First-principles data

Q: What does DFT-PBEsol give for Ca2Ti2SnO8 (C2/m, #12)?
A: The formation energy is -2.9 eV per atom.

Q: What does vdW-DF3-opt1 give for a (110)-oriented surface of RuPt (P4/mmm, #123) (film thickness 11.4 Å)?
A: The density of states within about 0.2 eV of the Fermi level is 1.441 states/eV per atom.

Q: What does DFT (r2SCAN) give for GaAlBAs3 (Imm2, #44)?
A: The volume is 20 Å³ per atom.

Task: estimate the hybrid DFT (HSE06) result for the (110) surface of chalcopyrite CuGaTe2 (I-42d) (8.5 Å film).
Answer: computed smallest direct gap 1.911 eV
Experiment gives bulk CuGaTe2 (chalcopyrite, I-42d) a band gap of 1.23 eV.

Q: What does DFT (LDA) give for a neutral vacancy on the Al sublattice (V_Al) (site 1 of 2) in In3GaAl2P6 (Cm, #8) (simulation box of 36 atoms) (remark: doubtful)?
A: The net spin moment of the cell is 0.079 μB and the largest spin moment on one atom is 0.021 μB.

Task: estimate the DFT-PBEsol result for substitutional Al on the Si site (Al_Si) in Mg2SnSiN4 (I-4, #82) ((001)-oriented, in-plane biaxial strain of -1.5%, 1 of 4 sites doped).
Answer: lattice constant a 4.642 Å, lattice constant c 9.103 Å, mean distance from the doped site to its 4 nearest neighbours 1.880 Å and change in volume per atom 1.434 %

Task: estimate the LAK result for Mg2LaPd (Cmcm, #63) (remark: doubtful: it includes the strain energy of another functional's geometry).
Answer: formation energy -0.5 eV per atom

Task: estimate the DFT (r2SCAN) result for HfPdSi (P21/m, #11).
Answer: volume 16 Å³ per atom
As measured, HfPdSi (Pnma) has a volume of 16.05 Å³/atom (diffraction).

Task: estimate the r²SCAN+rVV10 result for the (010) surface of α-RuP4 (P21/c) (9.3 Å film).
Answer: electron affinity 4.9 eV

Task: estimate the DFT (LDA) result for the (101) surface of α-cristobalite GeO2 (P41212) (4.1 Å film).
Answer: electron affinity 4.7 eV

Task: estimate the SOGGA result for substitutional Al on the B site (Al_B) in YRh3B2 (P6/mmm, #191) (1 in every 12 substituted).
Answer: density of states within about 0.4 eV of the Fermi level 0.381 states/eV per atom

Task: estimate the vdW-DF-C09 result for Nb5Ru6Pt (C2/m).
Answer: density of states within about 0.4 eV of the Fermi level 0.782 states/eV per atom

Task: estimate the DFT-PBEsol result for Rb2TeO2F4 (I4/m, #87).
Answer: shear modulus (Hill average) 6.10 GPa, Young's modulus (Hill average) 15.75 GPa, elastic constant C11 19.61 GPa, elastic constant C12 8.46 GPa and elastic constant C13 8.39 GPa

Task: estimate the hybrid DFT (HSE06) result for substitutional As on the O site (As_O) (2-fold site) in β-ZnMoO4 (1 in every 16 substituted).
Answer: computed widest gap near the Fermi level 1.815 eV, computed gap between filled and empty levels 1.815 eV and net spin moment of the cell 1 μB
In experiments on undoped ZnMoO4 (P2/c), the band gap is 3.17 eV (powder, diffuse reflectance).

Q: What does DFT (r2SCAN) give for a neutral Ti-on-Li antisite in Li2BaTiO4 (I-42m) (32-atom cell, from the pure elements)?
A: The formation energy is 2.9 eV.

Q: What does r²SCAN+SOC give for the (101) surface of Ti3Mo2Zn (P4/mmm) (9.0 Å film)?
A: The computed band gap is 0.0 eV.